| Crystal | Space group | System | measured | Theory | Remark | Result |
|---|---|---|---|---|---|---|
| A7 antimony | - | arsenic at a substitutional site (As_Sb), on 1 of 32 sublattice sites | - | r²SCAN | - | a 4.327 Å; cell parameter along the c axis 11.61 Å; mean distance between the dopant and its 3 nearest neighbours 2.742 Å; per-atom volume change ΔV/V0 -0.871 % |
| Al6Ga2PAs7 | Cm | - | - | MACE-MPA-0 (machine-learned potential) | - | mean atomic volume 23 Å³ per atom |
| Sb₄Se₃Te₃ (010) | C2/m, monoclinic | slab thickness = 8.3 Å | - | TPSS | - | computed lowest direct bandgap 1.222 eV |
| tetragonal tungsten disilicide | I4/mmm, tetragonal | hafnium on the tungsten site (Hf_W), on 1 of 9 sublattice sites | - | PBE | - | substitution energy E_sub 0.2 eV |
| RhCo₂ | Immm, orthorhombic | - | - | PBEsol | - | formation energy from the elements 0.1 eV/atom |
| AlAs (aluminum arsenide) | I4̄m2, tetragonal | neutral aluminum vacancy (V_Al), (001)-oriented, in-plane biaxial strain of +1.5%, supercell size 32 atoms | - | PBE | doubtful: the moment doesn't fit the electron count, so bands are partly filled on this k-mesh | total magnetization of the cell 1.791 μB; max. atomic spin moment ms 0.156 μB |
| Li₃TlTe₃ | Pm3̄m, cubic | - | - | r²SCAN | - | mean atomic volume 31 Å³ per atom |
| β-SrSi2 | I41/amd | (100) surface, 4.4 Å film | - | rev-vdW-DF2 | doubtful | N(E) within ~0.2 eV of EF 0.659 states/eV per atom |
| GeSi₃ (100) | Fmm2, orthorhombic | H-terminated 9.7 Å slab | - | PBE | doubtful: it includes the strain energy of another functional's geometry | surface energy referenced to the bulk and molecular H₂ 0.207 J/m² |
| ZrGe₂SiO₈ (010) | Cmmm, orthorhombic | slab thickness = 9.6 Å | - | HSE06@PBE | - | computed lowest direct bandgap 3.837 eV |
| Na2IrO3 | C2/m | - | ordered moment = 0.22 μB (single crystal, for Ir, single-crystal neutron diffraction) | r²SCAN | - | N(E) within ~0.4 eV of EF 0.354 states/eV per atom; spin polarisation of the electronic states near the Fermi level -67.45 %; max. atomic spin moment ms 0.613 μB |
| NaAuSe | P6₃/mmc, hexagonal | - | - | r²SCAN+D3(BJ) | - | mean atomic volume 22 Å³ per atom |
| NiAs-type titanium(II) sulfide (101̄0) | - | slab thickness = 11.3 Å | - | SevenNet-l3i5 (machine-learned potential) | - | γ_surf 0.8 J/m² |
| HfReS₂Te₂ | Imm2, orthorhombic | - | - | PBE | - | a 6.893 Å; b lattice parameter 8.157 Å; cell parameter along the c axis 10.70 Å; mass density 7.554 g cm⁻³; average nearest-neighbor distance 2.547 Å; shortest interatomic distance 2.396 Å |
| hexagonal cupric sulfide (0001) | - | slab thickness = 5.4 Å | - | PBE+D4 | - | N(E) within ~0.2 eV of EF 0.545 states/eV per atom |
| Sr₃CrN₃ | P6₃/m, hexagonal | - | - | PW91 | - | N(E) within ~0.4 eV of EF 0.282 states/eV per atom |
| β-diniobium nitride | P3̄1m, trigonal | boron on the nitrogen site (B_N) (site 2 of 2), x_B = 16.7% | - | PBE | - | N(E) within ~0.4 eV of EF 0.419 states/eV per atom |
| RuCoSi2 | - | (001) film, about 9 Å thick | - | LDA | - | work function Φ 4.8 eV |
| zinc-blende aluminium phosphide | - | - | bulk modulus = 95 GPa | PET-OMat-S (machine-learned potential) | - | compression modulus 82 GPa |
| SnSe₂ (tin(IV) selenide) | I4̄2d, tetragonal | (110)-oriented surface, slab thickness = 8.2 Å | - | PBEsol | - | γ_surf 0.5 J/m² |
| MoSSe | P6₃mc, hexagonal | two-dimensional structure, thickness of 2 layers | - | LDA | - | energy of cleavage 0.4 J/m² |
| GeSi₂C₂Sn | P3m1, trigonal | phosphorus on the silicon site (P_Si) (next to 4 C), on 1 of 8 sublattice sites | - | PBEsol | doubtful | N(E) within ~0.4 eV of EF 0.159 states/eV per atom |
| Pt₂B | P6₃/mmc, hexagonal | iridium on the platinum site (Ir_Pt), x_Ir = 25% | - | LDA | - | N(E) within ~0.4 eV of EF 0.504 states/eV per atom |
| FeIrAl₂ (110) | Fm3̄m, cubic | slab thickness = 8.3 Å | - | PBEsol | - | work function Φ 4.9 eV |